DFT results

compound & space group & functional & remark & result & observed \\
\hline
rock salt BaTe & - & DFT (PBEsol) & - & lattice parameter a 6.951 Å; mass per unit volume 5.239 g/cc; mean NN distance 3.476 Å; mean Ba–neighbor distance (6 nearest neighbors) 3.476 Å & a = 6.99 Å (powder, X-ray diffraction), density = 5.13 g/cm³ (298 K) \\
sodium zinc antimonide (NaZnSb) & P6$_{3}$/mmc & DFT (r2SCAN) & - & mass per unit volume 4.462 g/cc; mean NN distance 2.864 Å; lattice parameter a 4.469 Å; c-axis lattice parameter 9.043 Å; average nearest-neighbor distance at the 12-coordinate Na site 3.430 Å & - \\
ScMnFe$_{2}$Co$_{2}$ intermetallic & Imm2 & hybrid DFT (HSE06) & doubtful: it relaxed to a cell whose proportions differ from the given one's by over 8% & near-Fermi-level density of states (DOS, window half-width ≈ 0.4 eV) 0.432 states/eV per atom; spin polarisation near the Fermi level -29.00 %; max. Γ phonon freq. (computed cell) 332.9 cm^-1; max. atomic spin moment m$_{s}$ 4.095 μ_B & - \\
Ru$_{2}$PtAl$_{3}$ intermetallic & P4/mmm & DFT (PBEsol) & - & mean atomic volume 13 Å³/atom & - \\
potassium arsenide (KAs) & Cmcm & DFT (r2SCAN) & doubtful & average Fermi velocity 5.052 10⁵ m/s & - \\
ordered Ba$_{0.25}$Sr$_{0.75}$SnO$_{3}$ & P4/mmm & MACE-MPA-0 (machine-learned potential) & - & lowest optical phonon frequency at Γ (imaginary shown as negative) 43.77 cm^-1 & - \\
magnesium mercury zinc sulfide (Mg$_{2}$HgZn$_{3}$S$_{6}$) & P3m1 & DFT (r2SCAN) & - & calculated direct gap E$_{g}$,dir 1.486 eV & - \\
Ac$_{2}$NOCl & I$\bar{4}$m2 & SevenNet-0 (machine-learned potential) & - & mean atomic volume 24 Å³/atom & - \\